DFT results

Tl4H2SeSBr2 (space group Pm)
functional: DSH
calculated E_gap: 2.78 eV

Al2InGaTe2SeS (space group Cm)
functional: HSE06+D3(BJ)
calculated E_gap: 1.61 eV

ScZrRhCu (space group F-43m, #216), biaxially strained by +0.75% in the (001) plane
functional: vdW-DF3-opt2
calculated E_gap: 0.00 eV

In3BPSb3 (space group R3m, #160), at the lattice parameters of In3BAsSb3
functional: HSE06 hybrid DFT
calculated E_gap: 0.00 eV

hafnium(IV) oxide (space group P42/nmc, #137), under biaxial strain of +3% in the (110) plane, other dimensions fixed
functional: B1WC
calculated E_gap: 6.05 eV
experiment: unstrained HfO2 (phase not stated): band gap = 5.65 eV (indirect)

AgLi2PS4 (space group I-42m, #121)
functional: HSE06 hybrid DFT
calculated E_gap: 3.29 eV

MgZnLa4N4 (space group Cmmm)
functional: HSE06 hybrid DFT
calculated E_gap: 0.00 eV

nickel thiogallate (space group C2/m, #12)
functional: rVV10+SOC
calculated E_gap: 0.17 eV
experiment: NiGa2S4 (trigonal layered, P-3m1): optical gap = 1.5 eV (single crystal, reflectance with Kramers-Kronig analysis)

Rb2TeI6 (space group Fm-3m)
functional: LDA (VWN)
calculated E_gap: 1.14 eV
experiment: Rb2TeI6 (P4/mnc): optical gap = 1.43 eV (optical)

La3ZnN3 (space group P4/mmm, #123)
functional: r2SCAN meta-GGA
calculated E_gap: 0.00 eV

LaAgTe (space group P4/nmm, #129), [100] axis strained uniaxially by -1.5%
functional: DFT (PBEsol)
calculated E_gap: 0.00 eV

CsKPb2O3 (space group C2, #5)
functional: evGW0@PBEsol
calculated E_gap: 2.75 eV

Mg2AlNbO6 (space group R3, #146)
functional: B1WC
calculated E_gap: 5.15 eV

Ba2Ag2In (space group Immm)
functional: HSE06 hybrid DFT
calculated E_gap: 0.00 eV

BaMgS2 (space group Cmcm, #63)
functional: MGGAC
calculated E_gap: 3.09 eV

zinc monoselenide, [001] axis strained uniaxially by -3%
functional: PBE0-1/3
calculated E_gap: 3.62 eV
experiment: unstrained ZnSe (cubic, F-43m): band gap = 2.8 eV

VTaC (space group R3m, #160)
functional: mBEEF
calculated E_gap: 0.00 eV

AgNi5 (space group Pmmm, #47)
functional: HSEsol
remark: doubtful: the cell isn't fully relaxed
calculated E_gap: 0.00 eV

BeZn2 (space group I4/mmm)
functional: r2SCAN meta-GGA
calculated E_gap: 0.00 eV

ordered Hf0.5Ti0.5S2 (space group C2/c, #15)
functional: HSE06 hybrid DFT
calculated E_gap: 1.21 eV

BaCa2P2 (space group P-3m1), +3% uniaxial strain along [11-20]
functional: HSE06 hybrid DFT
calculated E_gap: 2.11 eV

MgZn5S4Te2 (space group P3m1, #156)
functional: r²SCAN+SOC
calculated E_gap: 0.49 eV

silver(I) hexafluoroantimonate (space group R-3, #148)
functional: QSGW
calculated E_gap: 7.12 eV

ordered Ta0.5Nb0.5V2 (space group F-43m, #216)
functional: LDA (VWN)
calculated E_gap: 0.00 eV

ordered GaTe0.125Se0.875 (space group P3m1, #156), [11-20] axis strained by +1.5%, remaining dimensions unchanged
functional: HSE06+D3(BJ)
calculated E_gap: 1.37 eV

Sn3S2Se4 (space group P-3m1, #164)
functional: HSE06 hybrid DFT
calculated E_gap: 1.35 eV

WB (space group I41/amd), on the lattice of VB
functional: HISS
calculated E_gap: 0.00 eV
experiment: unstrained WB (I41/amd): band gap = 0 eV (a metal, no gap)

Li2ScO6Cl (space group R-3, #148)
functional: evGW0@r²SCAN
calculated E_gap: 4.59 eV

InGaAlAs3 (space group P3m1, #156), [0001] axis strained uniaxially by -1.5%
functional: HSE06 hybrid DFT
calculated E_gap: 1.08 eV

Ga2InAs3 (space group P3m1, #156)
functional: CAM-B3LYP
calculated E_gap: 3.00 eV

Cu2TeBr6 (space group R-3, #148)
functional: r2SCAN meta-GGA
calculated E_gap: 1.59 eV

RbVOCl4 (space group C2)
functional: HSE06 hybrid DFT
calculated E_gap: 2.63 eV